First-principles data

W2TiC2Si [Cm]
functional: HSE06
DOS within ~0.2 eV of E$_F$: 0.163 states/eV per atom

FeCu2Sn4 [I4/mmm]
functional: r²SCAN+rVV10
DOS within ~0.2 eV of E$_F$: 0.379 states/eV per atom

tetragonal CuAuIn$_4$ [P4/mmm, #123]
functional: HSE06
DOS within ~0.2 eV of E$_F$: 0.325 states/eV per atom

trigonal NbTa$_2$Mo$_6$ [P$\bar{3}$1m, #162]
functional: PBEsol
DOS within ~0.2 eV of E$_F$: 0.490 states/eV per atom

trigonal Sc$_2$S [P$\bar{3}$m1, #164]
functional: MS-PBEl
DOS within ~0.2 eV of E$_F$: 1.050 states/eV per atom
⟨v$_F$⟩: 2.347 10⁵ m/s

orthorhombic HfMo$_2$NbN$_4$ [Pmm2, #25]
functional: HSE12+SOC
remark: doubtful: the average over energy may be far from the value at the Fermi level itself, and can even change the other way
DOS within ~0.2 eV of E$_F$: 0.212 states/eV per atom

rhombohedral Ge$_2$RuNbO$_6$ [R3, #146]
functional: vdW-DF-C09
DOS within ~0.2 eV of E$_F$: 0.530 states/eV per atom
largest single-site spin moment (m$_{max}$): 0.000 μ_B

monoclinic In$_2$Pb [C2/m, #12]
functional: SG4
DOS within ~0.2 eV of E$_F$: 0.442 states/eV per atom

rhombohedral CaYIrRh$_3$ [R3m, #160], shear strain of +3.6% between the [0001] and [1$\bar{1}$00] directions
functional: LAK
DOS within ~0.2 eV of E$_F$: 0.768 states/eV per atom

tetragonal V$_2$Pt$_3$Zn [P4/mmm, #123], +1.5% [001] uniaxial strain, lateral dimensions fixed
functional: r2SCAN
DOS within ~0.2 eV of E$_F$: 0.575 states/eV per atom
E$_{strained}$ − E$_{unstrained}$: 3.369 meV/atom
tension-positive uniaxial stress: 5.017 GPa

hexagonal NbNi$_6$Si [P$\bar{6}$m2, #187]
functional: r2SCAN
DOS within ~0.2 eV of E$_F$: 0.386 states/eV per atom

rhombohedral ordered Ta$_{0.6}$Nb$_{0.4}$ [R$\bar{3}$m, #166]
functional: HISS
DOS within ~0.2 eV of E$_F$: 0.951 states/eV per atom

orthorhombic ZnRuGa [Pmmm, #47]
functional: HSE06
DOS within ~0.2 eV of E$_F$: 0.399 states/eV per atom
⟨v$_F$⟩: 6.532 10⁵ m/s
isotropic shear modulus μ (Hill approximation): 60.25 GPa
Hill-averaged Young's modulus: 156.6 GPa
Poisson's ratio from the Hill-averaged bulk and shear moduli: 0.300
polycrystalline longitudinal elastic wave velocity v$_l$: 5.192 km s⁻¹

cubic PtSi$_2$ [Fm$\bar{3}$m, #225]
functional: PBEsol
DOS within ~0.2 eV of E$_F$: 0.297 states/eV per atom
⟨v$_F$⟩: 6.537 10⁵ m/s
direction-averaged Drude plasma frequency: 5.135 eV
direction-averaged ρλ: 15.40 10⁻¹⁶ Ω m²

cubic Y$_3$Al [Pm$\bar{3}$m, #221]
functional: WC
DOS within ~0.2 eV of E$_F$: 1.192 states/eV per atom
⟨v$_F$⟩: 3.028 10⁵ m/s

cubic MnPd$_7$ [Fm$\bar{3}$m, #225]
functional: TPSS
remark: not the ground state
DOS within ~0.2 eV of E$_F$: 1.235 states/eV per atom
largest single-site spin moment (m$_{max}$): 4.080 μ_B

TaRh2Al [Fm-3m]
functional: BEEF-vdW
DOS within ~0.2 eV of E$_F$: 1.089 states/eV per atom
⟨v$_F$⟩: 2.436 10⁵ m/s

rhombohedral LaScAsTe [R3m, #160]
functional: vdW-DF-C09
DOS within ~0.2 eV of E$_F$: 0.677 states/eV per atom
⟨v$_F$⟩: 2.913 10⁵ m/s

tetragonal cobalt(II) oxide [P4$_2$/mmc, #131]
functional: PBEsol+SOC
DOS within ~0.2 eV of E$_F$: 1.107 states/eV per atom
largest single-site spin moment (m$_{max}$): 0.412 μ_B
maximum absolute local orbital moment: 0.053 μ_B
measured: CoO (Fm-3m): ordered moment 3.98 μB (for Co)

rhombohedral CoPdNi$_2$ [R3m, #160], biaxial ε$_∥$ = +1.2%, (0001) plane
functional: HISS
remark: doubtful: the cell isn't fully relaxed
DOS within ~0.2 eV of E$_F$: 0.305 states/eV per atom
electron spin polarization in an energy window around E$_F$: -26.76 %
largest single-site spin moment (m$_{max}$): 1.960 μ_B
E$_{strained}$ − E$_{unstrained}$: -11.62 meV/atom
direction-averaged in-plane stress σ$_{ip}$ (positive for tension): -4.449 GPa

orthorhombic VB$_4$ [Immm, #71]
functional: LDA
DOS within ~0.2 eV of E$_F$: 0.329 states/eV per atom

orthorhombic VWNbC$_3$ [Imm2, #44]
functional: OFR2
DOS within ~0.2 eV of E$_F$: 0.519 states/eV per atom

trigonal NbWSSe$_3$ [P3m1, #156], at p = 8 GPa
functional: HSE06+D3(BJ)
DOS within ~0.2 eV of E$_F$: 0.326 states/eV per atom

TiTe3 [P21/m], at 8 GPa
functional: r²SCAN+D3(BJ)
DOS within ~0.2 eV of E$_F$: 0.343 states/eV per atom

tetragonal Ti$_2$AgH$_2$ [I4/mmm, #139]
functional: HSE06
DOS within ~0.2 eV of E$_F$: 0.411 states/eV per atom

TaAgCu2 [Fm-3m]
functional: vdW-DF
DOS within ~0.2 eV of E$_F$: 0.427 states/eV per atom
⟨v$_F$⟩: 4.229 10⁵ m/s

monoclinic Mg$_2$NiN$_2$ [C2/m, #12]
functional: r²SCAN+rVV10
DOS within ~0.2 eV of E$_F$: 0.146 states/eV per atom

tetragonal Hg$_2$SnPbAs$_4$ [I$\bar{4}$2m, #121], at the lattice parameters of Hg$_2$SnGeAs$_4$
functional: TM
DOS within ~0.2 eV of E$_F$: 0.116 states/eV per atom

In3GaP2Sb2 [R3m]
functional: AM05
DOS within ~0.2 eV of E$_F$: 0.036 states/eV per atom

NbReS3Se [P3m1]
functional: rVV10+SOC
DOS within ~0.2 eV of E$_F$: 0.770 states/eV per atom
largest single-site spin moment (m$_{max}$): 0.202 μ_B
maximum absolute local orbital moment: 0.083 μ_B

tetragonal YZr$_2$Rh [P4mm, #99]
functional: MS-PBEl
DOS within ~0.2 eV of E$_F$: 1.224 states/eV per atom
⟨v$_F$⟩: 2.557 10⁵ m/s

CuIn [P63/mmc]
functional: r²SCAN+D3(BJ)
DOS within ~0.2 eV of E$_F$: 0.426 states/eV per atom
⟨v$_F$⟩: 10.43 10⁵ m/s